{"formula": "Al2PAs", "sg": "I-42d, #122", "xc": "PET-OMat-S+D3(BJ) (machine-learned potential)", "ΔH_f [eV per atom]": -0.5}
{"formula": "FeB-type MnB", "case": "+1% equibiaxial strain in (100)", "xc": "DFT (PBEsol)", "net magnetization [Bohr magnetons per atom]": 0.9, "expt.": "unstrained MnB (Pnma): saturation moment per atom = 0.96 μB (0 K)"}
{"formula": "Li2O", "sg": "Fm-3m", "xc": "DFT-LDA", "lowest Γ-point phonon frequency excluding acoustic modes (imaginary reported as negative) [cm^-1]": 481.4, "mean electronic dielectric constant ε_∞": 2.921, "long-wavelength refractive index n_∞ averaged over polarisation directions": 1.709, "refractive index difference n_e − n_o": 0.000, "expt.": "electronic permittivity = 2.68 (infrared reflectivity), refractive index = 1.644 (at 589.3 nm, 293 K)"}
{"formula": "BiInCdMg", "sg": "Pmmm, #47", "xc": "HSE12s", "volume per atom [Å³ per atom]": 26}
{"formula": "ZnTiIrGa", "sg": "F-43m", "xc": "SevenNet-l3i5 (machine-learned potential)", "volume per atom [Å³ per atom]": 15}
{"formula": "BeS", "sg": "P4_2/mnm, #136", "case": "+3% equibiaxial strain in (001)", "xc": "DFT (PBEsol)", "volume per atom [Å³ per atom]": 16}
{"formula": "CdInAsS", "sg": "R3m", "case": "+0.75% uniaxial strain along [0001]", "xc": "MACE-MPA-0 (machine-learned potential)", "E_strained − E_unstrained [meV per atom]": 0.398, "σ (uniaxial, tension positive) [GPa]": 0.607}
{"formula": "Ba2Cu3S5", "sg": "Cmmm", "case": "+2% biaxial strain in the (001) plane", "xc": "DFT (PBEsol)", "N(E) within ~0.2 eV of E_F [states/eV per atom]": 0.372, "E_strained − E_unstrained [meV per atom]": 9.849, "mean in-plane stress σ_∥ (positive = tensile) [GPa]": 3.319}